Simulation summary

Formula  Space group  Case  experiment  Theory  Result
InGa2PAs2  Cm  -  -  r2SCAN  CBM effective mass 0.06 mₑ
α-Cr2Ti  -  (001) plane strained biaxially by +1.5%  -  HSEsol  average DOS within approximately ±0.2 eV of the Fermi level 0.333 states/eV per atom; strain energy E_s 4.600 meV atom⁻¹; ⟨σ_∥⟩ (tension positive) 4.073 GPa
Al4In4P3As5  Cm  -  -  r2SCAN  theoretical E_gap 1.38 eV
Ga3NP2  Imm2  -  -  HSE06  theoretical E_gap 1.19 eV
BaCN2  R-3m  -  BaCN2 (orthorhombic, Pn21a or Pnma): density = 3.11 g/cm³ (single crystal, X-ray density, X-ray diffraction)  HSE06  a-axis lattice constant 4.297 angstrom; c-axis length 15.33 angstrom; ρ 3.605 g cm⁻³; mean nearest-neighbour (NN) spacing 1.625 angstrom; mean bond length at the Ba site for 6-fold coordination 2.812 angstrom
SnKH  P2_1/m  -  -  PBEsol  mean atomic volume 26.4 Å^3/atom
Pd2YAs2  P-3m1  -  -  WC  average DOS within approximately ±0.2 eV of the Fermi level 0.613 states/eV per atom
SrBaFr2F6  Fm-3m  -  -  HSE06  mean atomic volume 24.3 Å^3/atom
KC2O2  C2/m  -  -  PBEsol  lowest optical phonon frequency at Γ (imaginary shown as negative) 65.80 1/cm; direction-averaged optical dielectric constant 2.523; long-wavelength index of refraction (isotropic average) 1.588
HfTe  P4/nmm  -  -  BEEF-vdW  average DOS within approximately ±0.4 eV of the Fermi level 0.720 states/eV per atom
1T-PdSe2  -  -  PdSe2 (Pbca): volume = 21.20 Å³/atom (diffraction)  PBEsol  mean atomic volume 19.2 Å^3/atom
HfZr2SiO8  P-42m  on the lattice of HfZr2TiO8  -  r2SCAN  low-frequency dielectric constant 20.9